Calculated properties

CrMn2I6 [C2/m], +1% biaxial strain in the (001) plane / BEEF-vdW / mean atomic volume: 37.7 Å3/atom
Ag₂InAsSe₄ [I4̄, no. 82] / HSE06 / mean atomic volume: 28.2 Å3/atom
IrPt₅ [C2/m, no. 12], at a pressure of 4 GPa / PBEsol / mean atomic volume: 14.7 Å3/atom
tistarite (Ti₂O₃) / PBEsol / mean atomic volume: 10.2 Å3/atom; vs observed: volume = 10.53 Å³/atom (diffraction)
Ti₇InN₂ [Fm3̄m, no. 225] / r2SCAN / mean atomic volume: 14.5 Å3/atom
AgCu3Au3In [P-6m2], at 9 GPa / PBEsol / mean atomic volume: 14.7 Å3/atom
HfSnS₃Se [Cm, no. 8] / r2SCAN+D3(BJ) / mean atomic volume: 23.7 Å3/atom
Hf₆VSb₂ [P6̄2m, no. 189], at a pressure of 1.5 GPa / MACE-MPA-0 (machine-learned potential) / mean atomic volume: 20.9 Å3/atom
Y₂RePt₃Si₄ [P4̄m2, no. 115], (001) biaxial strain, ε = +3% / PBEsol / mean atomic volume: 17.4 Å3/atom
MgRuO₄ [I4₁/a, no. 88] / SevenNet-0 (machine-learned potential) / mean atomic volume: 11.7 Å3/atom
LaPb [I41/amd] / PET-OMat-S (machine-learned potential) / mean atomic volume: 32.5 Å3/atom
Ca₄CdSn₂ [R3̄m, no. 166] / PET-OMat-S (machine-learned potential) / mean atomic volume: 31.8 Å3/atom
K₂MgCoH₆ [P3̄m1, no. 164], at a pressure of 10 GPa / PET-OMAD-S (machine-learned potential) / mean atomic volume: 10.4 Å3/atom
BaSr₃Cd₄Bi₄S₂ [Amm2, no. 38], at a pressure of 6 GPa / optPBE-vdW / mean atomic volume: 29.1 Å3/atom
triclinic CaGe₂O₅ / rigid-ion Morse (force field) (remark: doubtful) / mean atomic volume: 11.8 Å3/atom; vs observed: volume = 11.35 Å³/atom (diffraction)
InPbS₃ [C2/m, no. 12] / rev-vdW-DF2 / mean atomic volume: 25.4 Å3/atom
Ni2BrCl3 [P-1], P-1 order with 50% unlike pairs / r2SCAN+rVV10 / mean atomic volume: 20.9 Å3/atom
PbCd₂ZnSe₄ [P1, no. 1], Cm ordering, 54% unlike pairs / HSE06 / mean atomic volume: 28.2 Å3/atom
SnBiS [C2/m, no. 12], at a pressure of 3 GPa / r2SCAN+rVV10 / mean atomic volume: 27.8 Å3/atom
Ba₂Ag₂ZrSe₄S [Cm, no. 8] / PBEsol / mean atomic volume: 25.3 Å3/atom
Ge₅Si₄C [Imm2, no. 44] / r2SCAN / mean atomic volume: 19.0 Å3/atom
CoPd₂PtTe₆ [R3̄, no. 148] / r2SCAN / mean atomic volume: 23.2 Å3/atom
Sc₈TiP₆ [R3̄, no. 148], at a pressure of 1.5 GPa / r2SCAN / mean atomic volume: 19.8 Å3/atom
Hf₂TiSe₆ [C2/m, no. 12] / r2SCAN+rVV10 / mean atomic volume: 24.9 Å3/atom